Computed values

| Crystal | Space group | System | measured | Functional | Remark | Result |
|---|---|---|---|---|---|---|
| InBi3S6 | No. 36 | neutral antisite bismuth on the indium sublattice (BiIn), 40-atom cell, chemical potentials of the pure elements | - | BEEF-vdW | doubtful: it includes the strain energy of another functional's geometry | formation enthalpy 1.19 eV |
| Ga4AgAu3Sr2 | No. 21 | substitutional copper impurity at the gold site (CuAu) (5-fold site), on 1 of 9 sublattice sites | - | r2SCAN+SOC | doubtful: it includes the strain energy of another functional's geometry | substitution energy 0.91 eV |
| Cu4Co3 | No. 166 | - | - | r2SCAN+rVV10 | - | electronic DOS in a window of about ±0.4 eV centered on the Fermi energy 0.560 states/eV per atom; spin polarization P close to the Fermi level -50.79 %; largest local magnetic moment (spin contribution) 1.946 μB |
| L10 PtCo | No. 123 | - | ordered moment 1.7 μB (for Co, on a powder) | PBEsol | - | electronic DOS in a window of about ±0.4 eV centered on the Fermi energy 1.172 states/eV per atom; spin polarization P close to the Fermi level -53.84 %; largest local magnetic moment (spin contribution) 1.864 μB |
| AlCu2Ni | No. 160 | - | - | PBEsol | - | electronic DOS in a window of about ±0.2 eV centered on the Fermi energy 0.447 states/eV per atom; average electron speed at the Fermi level 5.345 10⁵ m/s; Voigt–Reuss–Hill shear modulus 58.75 GPa; Young's modulus (Voigt–Reuss–Hill average) 156.5 GPa; C11 240.8 GPa; C12 110.2 GPa |
| HfTi2O | Cmmm | (100) surface, 11.4 Å film | - | optB86b-vdW+U | - | electronic DOS in a window of about ±0.2 eV centered on the Fermi energy 0.837 states/eV per atom |
| Ba3Mn2WO9 | P-3m1 | Mg substituting for Mn, 1 in 4 | - | r2SCAN+rVV10 | - | total spin moment per cell 11 μB; largest local magnetic moment (spin contribution) 3.793 μB |
| bismuth selenide | No. 167 | substitutional antimony impurity at the bismuth site (SbBi), on 1 of 12 sublattice sites | undoped Bi2Se3 (trigonal layered, R-3m): band gap 0.2 eV (optical measurement) | HSE06 | - | calculated largest spacing between adjacent energy levels near the Fermi level 1.082 eV; calculated ε(lowest unoccupied) − ε(highest occupied) 1.082 eV |